When the (110) surface of HfMoZn4 (#216) is calculated with r2SCAN, the γ_surf is 1.97 J/m^2.

When Ca2InAsN4 (#4) is calculated with HSE06, the magnetic moment per atom is 0.00 μB per atom.

We ran r2SCAN on the (110) surface of Ag2HgGeTe4 (I-4) (remark: on (110), next to Ag, Hg and Te) and found that its energy of dissociatively adsorbed H2 with adjacent fragments, using the r²SCAN functional is 0.51 eV.

We ran r2SCAN+rVV10 on Nd5Bi4Te (#87) and found that its volume per atom is 33.5 Å³ per atom.

When the (110) surface of CaMn3V4O12 (Im-3) is calculated with RPBE, the ΔE_H (RPBE) is 0.24 eV, the ΔE_Cl (RPBE) is -1.06 eV and the ΔE_H* − ΔE_Cl* (RPBE) is 1.30 eV.

When B2 ZrPd is calculated with LDA, the formation energy from the elements is -0.60 eV per atom. Experimentally, ZrPd (Cm) has a formation enthalpy of -122.6 kJ/mol (high-temperature mixing calorimetry at 1400 K).

When Y3Cu4Ge4 (#71) is calculated with r2SCAN, the volume per atom is 17.5 Å³ per atom.

When the (0001) surface of Ca2HgN (P63/mmc) is calculated with r2SCAN, the γ_surf is 0.56 J/m^2.

We ran r2SCAN on the (010) surface of columbite-type MgV2O6 (#60) and found that its ionization energy is 8.41 eV.

When TbCoSi (P4/nmm) is calculated with r2SCAN, the K0 is 94 GPa.

We ran r2SCAN on Sc3ReO (#12) and found that its volume per atom is 16.2 Å³ per atom.

When the (110) surface of Pd5B2 (#15) is calculated with r2SCAN, the γ_surf is 1.70 J/m^2.

We ran rev-vdW-DF2 on BaCu (#166) and found that its formation energy from the elements is -0.10 eV per atom.

We ran r2SCAN on Ni7AsP2 (Cc) and found that its magnetic moment per atom is 0.00 μB per atom.

When K2SiAs2 (Ibam) is calculated with DD-RSH-CAM with spin-orbit coupling, the calculated E_gap is 2.13 eV.

When Bi2Sn2O7 (#9) is calculated with r2SCAN, the K0 is 117 GPa.